Simulation summary

CuCd₂AlTe₄ (I-42m)
functional: DD-r2SCANH with spin-orbit coupling
calculated band gap: 1.8 eV

MnCo₂Ni₈ (C2/m)
functional: r²SCAN
energy of formation: -0.1 eV/atom

alpha-BaAlF₅
functional: HSE06
calculated band gap: 10.0 eV

Ta₅Al₃C (P6₃/mcm)
functional: r²SCAN
shear modulus: 131 GPa
Young's modulus: 322 GPa

MnFe₁₄Al (Cmmm), (101) surface
functional: r²SCAN
surface energy: 2.5 J/m2

Cu₂Cd₃Cl₈ (C2/m)
functional: a hybrid's calculation of manganese's light (HSE06 ΔSCF on r2SCAN+U's structure, scaled to measurement)
energy of Mn²⁺'s emission: 1.927 eV

ScAl₃ (R-3m)
functional: r²SCAN
shear modulus: 69 GPa
Young's modulus: 165 GPa
lab value: ScAl3 (L1_2, Pm-3m): shear modulus = 68 GPa (298 K); ScAl3 (Pm-3m): Young's modulus = 164.2 GPa (polycrystal, ultrasonic pulse echo)

Hf₃Te₄ (C2/m)
functional: r²SCAN
density: 9.28 g/cm³
energy above competing phases: 36 meV/atom
cohesive energy: 4.88 eV/atom
states at Fermi level: 0.41 per eV per atom